DFT results

r2SCAN+D3(BJ) run on monoclinic Cs2HSeI (space group P21/m) (remark: doubtful: it includes the strain energy of another functional's geometry) finished: ΔHf = -1.29 eV per atom
LDA run on tetragonal Sc4ZrO4 (space group I4/m) finished: density of electronic states g(E) within roughly 0.2 eV on either side of the Fermi level = 0.457 states/eV per atom
HSE06 run on tetragonal Au6LiAgZn4 (space group I4/mmm) (remark: doubtful: it includes the strain energy of another functional's geometry) finished: ΔHf = -0.27 eV per atom
HISS run on RuPtO4 (space group Cmmm), -1.2% biaxial strain in the (001) plane finished: volume per atom = 10.2 Å3/atom
BEEF-vdW run on triclinic copper tungstate (remark: not the ground state) finished: maximum local spin moment = 0.617 μ_B [expt.: ordered moment = 0.67 μB (triclinic cuproscheelite, for Cu)]
RPA@PBEsol run on FeNiSi2 (space group P4/mmm) (remark: doubtful: it includes the strain energy of another functional's geometry) finished: ΔHf = -0.20 eV per atom
WC run on 2H-silver aluminate, +1% uniaxial strain along [0001] finished: calculated smallest direct gap = 2.326 eV
EAM (force field) run on rhombohedral Ta2PtAl3 (space group R-3m) (remark: doubtful: it relaxed to a cell whose proportions differ from the given one's by over 8%) finished: bulk modulus K = 133 GPa